Computed values

Task: estimate the r2SCAN result for cubic TiH2 (-4.5% (001) biaxial strain).
Answer: in-plane ρ0 × λ (⊥ c) 16.95 10⁻¹⁶ Ω m², c-axis resistivity–mean free path product 22.23 10⁻¹⁶ Ω m² and mean in-plane stress σ∥ (positive = tensile) -4.389 GPa

As measured, RbCl (Fm-3m) at ambient pressure has a volume of 35.60 Å³/atom (diffraction).
Q: What does PBE+D3(BJ) give for rock-salt RbCl in Fm-3m (at 0.5 GPa)?
A: The cell volume per atom is 35.4 Å3/atom.

Experiment gives unstrained Rb2S (Fm-3m) a volume of 37.31 Å³/atom (diffraction).
Q: What does PET-OMat-S (machine-learned potential) give for antifluorite Rb2S in Fm-3m (+2.4% biaxial strain in the (110) plane)?
A: The cell volume per atom is 41.2 Å3/atom.

Task: estimate the revPBE result for AlPbGeH in P3m1.
Answer: cell volume per atom 20.2 Å3/atom

Task: estimate the PBE result for CsAu in Pm-3m (-3.6% uniaxial strain along [001], other dimensions held) (remark: doubtful).
Answer: electron band mass 0.22 mₑ

Experimentally, unstrained Na2Se (Fm-3m) has a density of 2.62 g/cm³ (298 K).
Q: What does PBEsol give for antifluorite Na2Se in Fm-3m (-3% uniaxial strain along [001])?
A: The ρ_calc is 2.715 g/cm^3, the average nearest-neighbor distance is 2.918 Å, the shortest Na–neighbor distance in the first coordination shell is 2.918 Å, the maximum first-shell bond length around sodium is 2.918 Å and the average strain perpendicular to the loading direction is 0.766 %.

Experimentally, NaF (Fm-3m) has a volume of 12.44 Å³/atom (303 K, diffraction).
Task: estimate the PBEsol result for rock-salt NaF.
Answer: cell volume per atom 12.4 Å3/atom

Task: estimate the PBE result for gray antimony (Sb) (-2% (10-10) biaxial strain).
Answer: ħω_p (directional average) 2.600 eV, E_strain 4.098 meV atom⁻¹ and mean in-plane stress σ∥ (positive = tensile) -1.266 GPa

Q: What does LDA give for SnCdSeTe in P3m1 (remark: without LO-TO splitting)?
A: The highest Γ-point phonon frequency is 162 cm-1.

In the lab, CaF2 (Fm-3m) at ambient pressure shows a density of 3.19 g/cm³ (298 K, Eu-activated). In the lab, CaF2 (fluorite, Fm-3m) at ambient pressure shows a = 5.46 Å (298 K).
Q: What does PBEsol give for fluorite CaF2 (at 4 GPa)?
A: The unit-cell parameter a is 5.350 Å, the ρ_calc is 3.387 g/cm^3, the average nearest-neighbor distance is 2.317 Å, the shortest Ca–neighbor distance in the first coordination shell is 2.317 Å, the maximum first-shell bond length around calcium is 2.317 Å and the relative volume change is -4.114 %.

As measured, unstrained AlN (2H, P63mc) has a band gap of 6.2 eV (300 K).
Q: What does HSE06 give for AlN (uniaxial [11-20] strain of +2%)?
A: The calculated VBM–CBM gap is 5.38 eV.

When unstrained TaB2 (P6/mmm) is measured, the density is 12.6 g/cm³ (298 K). When unstrained TaB2 (hexagonal, P6/mmm) is measured, a = 3.088, c = 3.226 Å.
Q: What does PBEsol give for AlB2-type TaB2 in P6/mmm (uniaxial [11-20] strain of -2.4%)?
A: The unit-cell parameter a is 3.072 Å, the length of lattice vector c is 3.319 Å, the ρ_calc is 12.57 g/cm^3, the average nearest-neighbor distance is 1.972 Å, the shortest Ta–neighbor distance in the first coordination shell is 2.412 Å and the maximum first-shell bond length around tantalum is 2.438 Å.